Within HSE06, of the electrons alone, at long wavelengths, rhombohedral MgAl2O(BO3)2 (No. 167) is found to have a refractive index of 1.540 and a birefringence of 0.070. VBr3 (P-1) was studied in r2SCAN+U+rVV10, where its calculated bandgap equals 0.99 eV. Within r2SCAN+rVV10, orthorhombic V2Ni3Sb3 (No. 44) is found to have a calculated bandgap of 0.00 eV. Within DFT (PBE), cubic Ba2MnF6 (No. 225) is found to have a maximum local magnetic moment of 4.07 μB, a saturation magnetisation μ_0M_s of 0.00 T and an energy of the lowest non-ferromagnetic order relative to the ferromagnetic state of -2 meV per magnetic atom. Within hybrid DFT (HSE06), BaSeF6 (R-3m) is found to have a calculated bandgap of 5.44 eV. monoclinic NaLi2BeAlS4 (No. 4) (without spin polarization) was studied in r2SCANh, where its calculated bandgap equals 5.10 eV. hexagonal LaBeSi (No. 187) was studied in DFT (PBE), where its calculated bandgap equals 0.00 eV. ScBC (P63/mmc) was studied in DFT (PBE), where its mean atomic volume equals 9.0 Å3/atom. monoclinic PHF2 (No. 8) was studied in r2SCAN+D4, where its calculated lowest direct bandgap equals 4.74 eV. Within DFT (r2SCAN), Pt2RhSi (C2/m) is found to have an E_f of -0.56 eV atom⁻¹. Within DFT (r2SCAN), monoclinic Cd2Fe3O8 (No. 5) is found to have an E_f of -1.37 eV atom⁻¹. Na2CO3 (C2/m) (no spin) was studied in DFT (r2SCAN), where its mean atomic volume equals 11.2 Å3/atom. Measurements on Na2CO3 (C2/m) find a volume of 11.52 Å³/atom (diffraction). Within DFT (r2SCAN), CeFe2Si2 (I4/mmm) is found to have a G of 69.4 GPa and an E-modulus of 167 GPa. monoclinic RbLuHfO4 (No. 11) was studied in hybrid DFT (HSE06), where its calculated bandgap equals 5.33 eV. Within DFT (r2SCAN), tetragonal Eu3BeON2 (No. 123) is found to have a magnetization M of 2.99 μB/atom. Within r2SCAN+rVV10, RaBaTiTcO6 (Cm) is found to have a crystal density of 7.64 g/cm³, an energy above the convex hull of competing phases of 13 meV atom⁻¹ and an atomisation energy per atom of 6.19 eV atom⁻¹. hexagonal SrNi4Cu (No. 187) was studied in DFT (r2SCAN), where its E_f equals 0.00 eV atom⁻¹. orthorhombic K3VO4 (No. 31) was studied in hybrid DFT (HSE06), where its calculated lowest direct bandgap equals 5.55 eV. tetragonal BaLa2ZnS5 (No. 140) was studied in hybrid DFT (HSE06), where its calculated lowest direct bandgap equals 2.33 eV. Within hybrid DFT (HSE06), ZrTiF6 (Fm-3m) is found to have a calculated lowest direct bandgap of 1.82 eV. Within DFT (r2SCAN), tetragonal KLi2CuO2 (No. 107) is found to have a mean atomic volume of 13.0 Å3/atom. monoclinic MnCoSi2 (No. 4) was studied in DFT (r2SCAN), where its mean atomic volume equals 11.1 Å3/atom. Mg3Zn3Sb4 (P3m1) was studied in DFT (r2SCAN), where its mean atomic volume equals 24.1 Å3/atom. Within HSE06+D3, trigonal BiTeI (No. 156) is found to have a calculated bandgap of 1.56 eV. As measured, it has an optical gap of 0.45 eV (295 K, indirect edge, includes participating phonon energy, absorption edge).